Formula & Space group & System & Theory & Result & measured \\
\hline
RhSi & P4/mmm & - & a learned potential, on a structure that the potential relaxed and DFT didn't & V$_{MLIP}$ (MLIP-relaxed geometry, not DFT-relaxed) 12.70 Å^3/atom; MLFF formation energy E$_{form}$ of the MLFF-optimised structure without DFT re-optimisation -0.544 eV per atom; MLIP energy above competing phases (MLIP-relaxed structure, no DFT relaxation) 288 meV atom⁻¹ & RhSi (P213): formation enthalpy -0.63312 eV/atom; RhSi (P21/c): volume 13.04 Å³/atom (diffraction) \\
orthorhombic FeTcO$_3$ & No. 62 & transition: Néel & r²SCAN+U fit to orders & Néel temperature in the mean-field approximation from a fit to the energies of magnetic configurations 619 K; Weiss temperature θ from a fit to spin-configuration energies -599 K & - \\
monoclinic CrMoCl$_6$ & No. 8 & - & DFT-r2SCAN & magnetic moment per atom 0.38 μ_B/atom & - \\
orthorhombic Rb$_2$CuVSe$_4$ & No. 70 & - & r²SCAN+rVV10 & formation energy per atom -1.06 eV per atom & - \\
cubic TiAuAl & No. 216 & - & r²SCAN with spin-orbit coupling & spin splitting at the top of the valence band with the r2SCAN meta-GGA 7 meV; r2SCAN spin splitting at the conduction band minimum 7 meV; CBM Rashba splitting parameter calculated with r²SCAN 0.22 eV Å; fraction of the CBM spin texture along a single axis (r2SCAN) 50 %; overall proportion of CBM spin polarization along one axis from r2SCAN 33 % & - \\
tetragonal Fr$_2$GeRnF$_6$ & No. 139 & compare: mixture & DFT-PBEsol & GGA-PBEsol atomic volume 23.90 Å^3/atom; PBEsol formation energy -2.447 eV per atom & - \\
monoclinic NaTiVO$_5$ & No. 15 & - & DFT-r2SCAN & theoretical minimum direct energy gap 2.70 eV & - \\
tetragonal K$_2$BaI$_4$ & No. 122 & - & r²SCAN+rVV10 & atomic volume 41.0 Å^3/atom & - \\
monoclinic NaLiAl$_2$Te$_4$ & No. 7 & - & DFT-HSE06 & atomic volume 32.5 Å^3/atom & - \\
TiNbI5 & P-1, no. 2 & - & r²SCAN+D4 & maximum local magnetic moment 0.71 μ_B; J$_s$ 0.00 T; min(E$_{non}$-FM) − E$_{FM}$ -18.8 meV per magnetic atom & - \\
cubic ZrMnIr$_2$ & No. 225 & - & DFT-r2SCAN & bulk modulus B$_0$ 208 GPa & - \\
Cs2LiAlF6 & Fm-3m & - & r²SCAN+rVV10 & formation energy per atom -3.44 eV per atom & - \\
orthorhombic NaTlFe$_2$O$_6$ & No. 31 & - & r²SCAN+U & formation energy per atom -1.26 eV per atom & - \\
Cs2KZn3As3 & P-62m, no. 189 & - & r²SCAN+rVV10 & theoretical VBM–CBM gap 0.74 eV & - \\
triclinic Sr$_2$CoGaO$_5$ & No. 1 & - & r²SCAN+U & maximum local magnetic moment 2.82 μ_B & - \\
orthorhombic Co$_4$Fe$_3$S$_8$ & No. 16 & - & DFT-r2SCAN & atomic volume 19.0 Å^3/atom & - \\